First-principles data

At the r²SCAN+rVV10 level, monoclinic Nb2PdS4Se2 (space group C2/m, monoclinic) shows a G of 24.3 GPa, an elastic modulus (E) of 62.0 GPa, a Poisson ratio (ν) of 0.28, a ρ_calc of 5.26 g/cm^3, a bulk modulus (K) of 35.4 GPa and a universal anisotropy index A^U of 4.7.
At the r2SCAN meta-GGA level, tetragonal Au2CuPd (space group P4/mmm, tetragonal) shows a L* of 83, a CIELAB a* of 1, a color parameter b* of 8 and a chroma in the CIE L*a*b* colour space of 8.
According to r²SCAN+SOC, cubic Br6Fr2Tc (space group Fm-3m, cubic) has a MCA constant of 0.025 MJ/m³ and a magnetocrystalline anisotropy energy of 0.048 meV per magnetic atom.
At the r²SCAN+rVV10 level, orthorhombic S4SrY2 (space group Cmcm, orthorhombic) shows an elastic modulus c44 of 31.7 GPa, an elastic modulus c55 of 28.6 GPa and an elastic modulus c66 of 50.6 GPa.
According to r²SCAN+SOC, hexagonal AuNiS2 (space group P63/mmc, hexagonal) has a Ni orbital magnetic moment (spin quantization axis along c) of 0.039 Bohr magnetons, a S orbital magnetic moment (spin quantization axis along c) of -0.004 Bohr magnetons, an orbital moment μ_L of Ni for spins parallel to the a axis of 0.038 Bohr magnetons and an orbital moment μ_L of S for spins parallel to the a axis of 0.001 Bohr magnetons.
At the r²SCAN+rVV10 level, trigonal Br6CsPuRb (space group P-31c, trigonal) shows an effective DOS N_v (T = 300 K) of 2.8e+20 cm⁻³, a spacing between the uppermost valence band and the next one of like spin of 0.02 eV and an E_VBM − E_VBM(opposite spin) of 0.31 eV.
According to HSE06 hybrid DFT, rhombohedral CN4O3Sc8 (space group R-3m, rhombohedral) has a calculated energy gap of 0.00 eV.
According to r2SCAN meta-GGA, UNiAs2 (space group P4/nmm) has a formation energy of -0.77 eV per atom.
According to r2SCAN meta-GGA, hexagonal chromium diboride (space group P63/mmc, hexagonal) has a largest spin magnetic moment in an atom-centered sphere of 0.31 Bohr magnetons. Experiment gives CrB2 (hexagonal C32 (AlB2-type), P6/mmm) an ordered moment of 0.5 μB (single crystal, for Cr, neutron scattering).
At the HSE06 hybrid DFT level, trigonal AsNiO6Rh (space group P-31c, trigonal) shows a calculated energy gap of 0.06 eV.
At the HSE06 hybrid DFT level, (NH4)2Mg(SO4)2·6H2O (space group P21/c) shows a calculated min. direct gap of 7.29 eV and a calculated fundamental gap including spin–orbit effects of 7.28 eV.
According to r²SCAN+rVV10, orthorhombic C3HO6Tb (space group Pnma, orthorhombic) has a m*_DOS (electrons) of 6.9 mₑ, a CB effective density of states at room temperature of 4.5e+20 cm⁻³, a gap to the next-higher conduction band of 0.00 eV, a hole effective mass of 2.6 mₑ, a m_h* (DOS) of 6.0 mₑ and an effective DOS N_v (T = 300 K) of 3.7e+20 cm⁻³.